Calculated properties

r2SCAN+D4 gives UO2 (Fm-3m) an elastic constant C33 of 375 GPa, an elastic constant C44 of 68.2 GPa and an elastic constant C66 of 68.2 GPa. Measurements on it find a C44 of 59.7 GPa (experiment of Fritz).

HSEsol gives rutile GeO2 (P42/mnm) an elastic constant C33 of 627 GPa, an elastic constant C44 of 166 GPa and an elastic constant C66 of 276 GPa. Experiment gives it a C33 of 599.4 GPa (rutile structure, 298 K), a C44 of 161.5 GPa (rutile structure, 298 K) and a C66 of 258.4 GPa (single crystal, ultrasonics).

r2SCAN+rVV10 predicts that CrCuO2 (R-3m) has an elastic constant C33 of 513 GPa, an elastic constant C44 of 31.1 GPa and an elastic constant C66 of 76.2 GPa. Measurements on it find a C33 of 470 GPa (experimental value quoted from Aktas et al.).

MS2 predicts that Cr2O4Zn (Fd-3m) has an elastic constant C33 of 276 GPa, an elastic constant C44 of 87.3 GPa and an elastic constant C66 of 87.3 GPa.

SCAN predicts that wolframite InO4Ta (P2/c) has an elastic constant C33 of 297 GPa, an elastic constant C44 of 81.0 GPa and an elastic constant C66 of 74.0 GPa.

B3LYP predicts that alpha-BW (I4_1/amd) has an elastic constant C33 of 572 GPa, an elastic constant C44 of 214 GPa and an elastic constant C66 of 237 GPa.

r2SCAN+rVV10 gives Ti2GeC MAX phase (P63/mmc) an elastic constant C33 of 321 GPa, an elastic constant C44 of 129 GPa and an elastic constant C66 of 113 GPa.

revPBE gives Nb an elastic constant C33 of 238 GPa, an elastic constant C44 of 16.8 GPa and an elastic constant C66 of 16.8 GPa. When Nb (Im-3m) is measured, the C44 is 28.7 GPa (single crystal, 300 K).

r2SCAN+rVV10 predicts that Bi12O20Ti (I23) has an elastic constant C33 of 139 GPa, an elastic constant C44 of 27.1 GPa and an elastic constant C66 of 27.1 GPa. Experimentally, it has a C44 of 24 GPa (295 K).

revPBE+D3 predicts that Be3Mn4O12SSi3 (P-43n) (remark: D3 may have made this false) has an elastic constant C33 of 155 GPa, an elastic constant C44 of 48.8 GPa and an elastic constant C66 of 48.8 GPa.

r2SCAN+D4 gives Fe3P (I-4) an elastic constant C33 of 293 GPa, an elastic constant C44 of 87.7 GPa and an elastic constant C66 of 114 GPa.

BEEF-vdW gives zinc-blende GaSb (F-43m) an elastic constant C33 of 66.3 GPa, an elastic constant C44 of 34.6 GPa and an elastic constant C66 of 34.6 GPa. In the lab, it shows a C44 of 43.2 GPa (300 K).